DFT results

When Li2ZrN2 (space group P-3m1) (-1.5% uniaxial strain along [11-20]) is calculated with PBEsol, the computed direct band gap is 2.231 eV. In experiments on ZrSi (Cmcm), the volume is 17.49 Å³/atom (diffraction). We ran MACE-MPA-0 (machine-learned potential) on ZrSi (space group Cmmm, no. 65) (started as Cmmm) and found that its volume per atom is 18 Å³/atom. In experiments on unstrained MoGe2 (Pnma), the volume is 15.65 Å³/atom (diffraction). We ran CHGNet 0.3.0 (machine-learned potential) on β-MoGe2 (+1% biaxial strain in the (001) plane) and found that its volume per atom is 16 Å³/atom. When HfVNi6 (space group P-6m2, no. 187) is calculated with PBE, the net magnetic moment μ is 0.1 μ_B/atom. Experimentally, unstrained LaN (Fm-3m) has a volume of 18.50 Å³/atom (diffraction). When rock-salt LaN (space group Fm-3m, no. 225) (-2.4% uniaxial strain along [001]) is calculated with MACE-MPA-0 (machine-learned potential), the volume per atom is 18 Å³/atom. We ran PET-MAD-S 1.6 (machine-learned potential) on ordered Sc0.5In0.5N (space group R-3m, no. 166) (+3% uniaxial strain along [0001]) and found that its elastic strain energy is 11.44 meV/atom and its σ (uniaxial, tension positive) is 10.28 GPa. We ran MACE-MPA-0 (machine-learned potential) on half-Heusler YNiBi (space group F-43m) and found that its bulk modulus B is 98 GPa. When a two-dimensional (2D) nanosheet of TaSn3Se8 (+3% biaxial strain in its plane) is calculated with r2SCAN, the elastic strain energy is 18.19 meV/atom and the avg. in-plane σ_2D (tension > 0) is 2.168 N/m. We ran WC on a two-dimensional (2D) nanosheet of ordered MnSe0.75Te0.25 (remark: doubtful) and found that its work function Φ is 4.1 eV. Measurements on Si0.5Ge0.5 (diamond-type random alloy, Fd-3m) find a highest zone-centre phonon of 490 cm⁻¹ (film, 300 K, Raman scattering). We ran PBE on zinc-blende Si0.5Ge0.5 (space group F-43m, no. 216) (remark: without LO-TO splitting) and found that its highest-frequency Γ mode without LO–TO splitting is 400 cm⁻¹. We ran PBEsol on AlN (space group P6_3/mmc, no. 194) and found that its reciprocal of the direction-averaged inverse hole effective mass is 0.680 m_e. We ran HSE03 on Sc2YInO6 (space group R3, no. 146) (+1.5% biaxial strain in the (0001) plane) and found that its computed direct band gap is 4.758 eV. We ran PBEsol on ordered PtGe0.125Si0.875 (space group Pm, no. 6) (+3% shear strain between [100] and [001]) and found that its computed bandgap energy is 0.0 eV. We ran PBE on a two-dimensional (2D) nanosheet of InB2N3 (+1.5% uniaxial strain in its plane, at right angles to a shortest lattice vector) and found that its elastic strain energy is 3.743 meV/atom and its σ_2D (uniaxial, tensile positive) is 2.392 N/m. We ran PBE on TiPt2NiSi4 (space group Pm, no. 6) (+2% uniaxial strain along [010]) and found that its distance from Pt to its farthest first-shell neighbor is 2.987 Å and its mean lateral strain ε_lat is -0.695 %. Measurements on SiC (P63mc) find an electronic permittivity of 6.7 (6H, 300 K), a refractive index of 2.67 (α, 6H) and a size of the birefringence of 0.043 (6-layer polytype, at 589 nm, Thibault's sodium-light value). When 6H-SiC (space group P6_3mc, no. 186) is calculated with PBE, the lowest optical phonon frequency at Γ (imaginary shown as negative) is 140.9 cm⁻¹, the orientationally averaged electronic relative permittivity ε_r,∞ is 7.113, the mean long-wavelength refractive index is 2.667 and the extraordinary minus ordinary refractive index is 0.045. When MnRh6Co (space group P-6m2, no. 187) (-2.4% uniaxial strain along [1-100]) is calculated with PBE, the computed bandgap energy is 0.0 eV. We ran PET-OMat-S (machine-learned potential) on a two-dimensional (2D) nanosheet of TiNBr and found that its lowest optical phonon frequency at Γ (imaginary shown as negative) is 60.44 cm⁻¹. When SiO2 (space group P6_422, no. 181) (+1.6% biaxial strain in the (0001) plane) is calculated with PET-MAD-S 1.6 (machine-learned potential), the elastic strain energy is 3.108 meV/atom and the half-trace of the in-plane stress tensor (compression negative) is 2.288 GPa. When Cs2CaSnBr6 (space group P4/mmm) is calculated with optB88-vdW, the computed direct band gap is 1.422 eV. We ran PBE on RhCo (space group Imma, no. 74) and found that its net magnetic moment μ is 1.1 μ_B/atom. When Zr2Al3C4 (space group P6_3/mmc, no. 194) (+2% uniaxial strain along [11-20], other dimensions held) is calculated with PBE, the DOS within ~0.4 eV of E_F is 0.117 states/eV per atom, the elastic strain energy is 5.573 meV/atom and the σ (uniaxial, tension positive) is 7.498 GPa. We ran PBE on MgFeO3 (space group R-3, no. 148) (-2% biaxial strain in the (0001) plane) and found that its spin polarization near the Fermi level is -100 %, its largest atomic spin magnetic moment is 1.597 μ_B, its elastic strain energy is 8.440 meV/atom and its half-trace of the in-plane stress tensor (compression negative) is -7.176 GPa. When HfSe2 (P-3m1) is measured, the band gap is 1.13 eV (n-type). When 1T-HfSe2 (space group P-3m1, no. 164) is calculated with HSE06 (remark: doubtful: the step to a band edge, which was taken from another method's bands, may not hold here), the computed bandgap energy is 1.0 eV. When cubic BaTiO3 (+1.5% biaxial strain in the (110) plane) is calculated with PBE, the elastic strain energy is 6.166 meV/atom and the half-trace of the in-plane stress tensor (compression negative) is 4.947 GPa. When Mg10AlBi (space group C2, no. 5) is calculated with PBE (remark: doubtful: the k-mesh, or the interpolation on it, may be too coarse), the a is 10.85 Å, the lattice parameter c is 9.660 Å and the β angle of the conventional unit cell is 106.5 °. Experimentally, In0.4Ga0.6N (alloy, P63mc) has a band gap of 2.05 eV (film, optical transmission). When ordered In0.4Ga0.6N (space group R3m, no. 160) (+1.5% shear strain between [1-100] and [11-20]) is calculated with LDA, the computed direct band gap is 0.175 eV. When CuCoAl2 (space group P4/mmm) is calculated with PET-OMat-S (machine-learned potential), the bulk modulus B is 140 GPa. When Li3Zn (space group Fm-3m, no. 225) (on the lattice of Li3Au) is calculated with PW91, the bulk modulus B is 29 GPa. We ran RPBE on SrAl4 (space group I4/mmm, no. 139) and found that its DOS within ~0.2 eV of E_F is 0.249 states/eV per atom. When InGa2Sb3 (space group Cm, no. 8) (Cm order with 44% unlike pairs) is calculated with SevenNet-0 (machine-learned potential), the Hill shear modulus is 13.51 GPa, the polycrystalline Young's modulus (Hill) is 36.20 GPa, the Poisson's ratio (Hill) is 0.340, the empirical-model Hv is 2.040 GPa, the longitudinal sound velocity v_l (polycrystalline) is 3.234 km s⁻¹ and the transverse acoustic velocity v_T in polycrystalline form is 1.593 km s⁻¹. We ran PBE on SrBeTiPb2 (space group P4/nmm, no. 129) (+1.5% biaxial strain in the (001) plane) and found that its spin polarization near the Fermi level is -3.47 % and its elastic strain energy is 3.528 meV/atom.